Simulation summary

## Br6CsSbSn (space group P312, #149)
r2SCAN-L results
remark: doubtful: it includes the strain energy of another functional's geometry
formation energy: -1.12 eV atom⁻¹

## PtRhRu3 (space group P3m1, #156), substitutional Pd impurity at the Rh site (next to 6 Rh and 6 Ru), 16.7% Pd substitution
rMS-RPBEl results
density of states N(E) averaged over approximately EF ± 0.4 eV: 1.067 states/eV per atom

## NbV2 (space group P63/mmc), (10-10) surface, 4.4 Å film
WC results
remark: doubtful: it includes the strain energy of another functional's geometry
E_surf: 3.01 J/m^2

## CdSnO2 (space group P21/m), (001) surface, 15.3 Å film
r2SCAN+D3(BJ)-ATM results
ionization potential: 5.32 eV

## Sn2GeSi5 (space group P3m1), neutral Si-on-Ge antisite (site 2 of 2), 64-atom cell, from the pure elements
AM05 results
remark: doubtful: it includes the strain energy of another functional's geometry
formation enthalpy: 0.04 eV

## AlTi3Zn (space group Cmcm, #63), (001) facet, 7.8 Å thick
vdW-DF-cx results
workfunction: 3.97 eV

## AlCu4Ga3Ir4Zr4 (space group P-43m, #215)
MACE-MPA-0 (machine-learned potential) results
formation energy: -0.54 eV atom⁻¹

## Hf2Ti3Al2C3 (space group R3m), neutral Hf vacancy (6-fold site), 40-atom cell, from the pure elements
DFT-r2SCAN results
formation enthalpy: 7.61 eV

## wolframite-type MoNiO4 (space group P2/c, #13), substitutional Pd impurity at the Mo site, 1-in-4 replacement
DFT-PBEsol results
a-axis length: 4.417 Å
b: 5.500 Å
unit-cell parameter c: 4.913 Å
average distance from the impurity site to the 6 nearest atoms: 2.009 Å
volumetric strain based on volume per atom: -2.883 %

## cotunnite HfO2 (space group Pnma, #62)
PBE0 results
theoretical width of the largest electronic gap close to EF: 5.764 eV
theoretical highest occupied to lowest unoccupied eigenvalue gap: 5.764 eV
experiment: HfO2 (phase not stated): band gap = 5.68 eV

## rock-salt OZn (space group Fm-3m, #225), substitutional N impurity at the O site, 25% N substitution
DFT-r2SCAN results
a-axis length: 4.273 Å
average distance from the impurity site to the 6 nearest atoms: 2.136 Å
volumetric strain based on volume per atom: -0.400 %

## CaHgO2 (space group R-3m, #166), (11-20) facet, 3.6 Å thick
DFT-HSE06 results
E_surf: 0.43 J/m^2

## V4Pd (space group Fmmm), (010) surface, 6.4 Å film
vdW-DF results
workfunction: 4.47 eV

## Cd2Cs2Po2S (space group C2/m, #12), neutral Cd-on-Po antisite defect, 28-atom simulation cell, with respect to the elemental phases
DFT-PBEsol results
formation enthalpy: 2.31 eV

## monoclinic AlNbO4, (110) facet, 3.6 Å thick
DFT-r2SCAN results
E_vac − E_CBM: 3.36 eV

## monoclinic GaTe (space group C2/m), sheet, 1 layer
PBE0@PBE results
theoretical bandgap energy: 2.78 eV
experiment: GaTe (C2/m): band gap = 1.67 eV (nanostructure, 4 layers, room-temperature photoluminescence peak)

## As2Ba3O2Se6 (space group P-3m1, #164)
revTPSS results
remark: doubtful: it includes the strain energy of another functional's geometry
formation energy: -1.34 eV atom⁻¹

## Mo3Se4TaTe4 (space group Cm, #8), neutral interstitial O, periodic cell with 24 atoms
r2SCAN+rVV10 results
density of states N(E) averaged over approximately EF ± 0.4 eV: 0.267 states/eV per atom

## Mo3Ru5 (space group P-6m2, #187), (11-20) facet, 5.5 Å thick
DFT-r2SCAN results
E_surf: 2.95 J/m^2

## Ag5Ba3 (space group Cmcm, #63), (110) facet, 8.9 Å thick
DFT-PBEsol results
workfunction: 2.65 eV

## Mg2Sn2Sr (space group P4/nmm, #129)
DFT-PBEsol results
density of states N(E) averaged over approximately EF ± 0.4 eV: 0.225 states/eV per atom

## Ag3Bi3S8Zr (space group R-3m, #166), neutral Ag-on-S antisite defect (5-fold site), periodic cell with 30 atoms
DFT-PBEsol results
mean outward displacement of first-shell atoms from the defect site: -0.006 Å
max. displacement of host atoms: 0.564 Å

## BeCN2 (space group I-4m2, #119), (100) facet, 11.8 Å thick
r2SCAN+rVV10 results
E_surf: 0.66 J/m^2

## AsLa2Se (space group C2/c, #15)
optPBE-vdW results
remark: doubtful: it includes the strain energy of another functional's geometry
formation energy: -1.88 eV atom⁻¹

## Hf4S5Se3 (space group P3m1), neutral Se vacancy (site 1 of 3), 36-atom cell
r2SCAN+D3(BJ) results
mean outward displacement of first-shell atoms from the defect site: 0.349 Å
max. displacement of host atoms: 0.369 Å

## AsIrOY (space group P4/nmm, #129), neutral interstitial N, 32-atom simulation cell, with respect to the elemental phases
DFT-PBEsol results
formation enthalpy: 1.46 eV

## AgIr3Sn4Sr2 (space group P-4m2, #115), substitutional Cu impurity at the Ag site, 1-in-4 replacement
DFT-HSE06 results
density of states N(E) averaged over approximately EF ± 0.4 eV: 0.497 states/eV per atom

## La2Pd6Sn (space group P-3m1, #164), (10-11) facet, 15.4 Å thick
DFT-HSE06 results
remark: doubtful: it includes the strain energy of another functional's geometry
E_surf: 1.09 J/m^2

## As2Ga5P2Sb (space group C2, #5), substitutional In impurity at the Ga site (next to 2 As and 2 P), 1-in-15 replacement
PET-MAD-S 1.6 (machine-learned potential) results
energy of substitution: 0.22 eV

## Mg3Sc3Y, (0001) thin film, approximately 13 Å thick, indexed in the ordered unit cell, with Zn on the outermost Mg sites
DFT-HSE06 results
theoretical bandgap energy: 0.00 eV

## InMg2Ru (space group P63/mmc, #194), (0001) facet, 16.7 Å thick
rev-vdW-DF2 results
workfunction: 3.46 eV

## In3Se8Sn3 (space group R-3m, #166), neutral interstitial He, 28-atom simulation cell, with respect to the elemental phases
MACE-MPA-0 (machine-learned potential) results
formation enthalpy: 0.11 eV